Computed values

hybrid DFT (HSE06) run on Ca6GeO2Si in Fm-3m, No. 225 finished: ω_max(Γ) of the simulation cell = 391.1 cm^-1
DFT (LDA) run on AgAlScZn in F-43m, No. 216, on the lattice of ScCuZnAl finished: D(E) averaged from about 0.2 eV below to about 0.2 eV above EF = 0.276 states/eV per atom, average band velocity magnitude at EF = 8.192 10⁵ m/s
DFT (PBEsol) run on AlCu2Ta in P4mm, No. 99 finished: C13 = 149.1 GPa, C33 = 180.3 GPa, C44 = 123.2 GPa, Drude ħω_p (rms average over x, y and z) = 5.210 eV, ħω_p,ab = 5.357 eV, unscreened plasma frequency along c = 4.903 eV
hybrid DFT (HSE06) run on RuTa2W2 in I4/mmm, No. 139 finished: volume = 16 A^3/atom
DFT (r2SCAN) run on AlC2Nb3 in P6_3/mmc, No. 194 finished: mass density = 6.789 g/cc, ⟨dNN⟩ = 2.306 Å, lattice parameter along the a axis = 3.114 Å, c-axis length = 19.20 Å, average first-shell bond length around the Nb site = 2.208 Å
DFT (r2SCAN) run on fluorite CaF2, +0.75% uniaxial strain along [110] finished: theoretical minimum direct band gap = 8.260 eV [measured: unstrained CaF2 (Fm-3m): smallest direct gap 12.1 eV (far-UV reflectance)]
PET-OMAD-S (machine-learned potential) run on HgPb3SnTe5 in R3m, No. 160 finished: heat of formation = -0.3 eV per atom
DFT (PBEsol) run on alpha-quartz GeO2 in P3121, +4.5% shear strain between [1-100] and [11-20] finished: strain-induced change in total energy = 1.476 meV per atom, shear stress = 0.776 GPa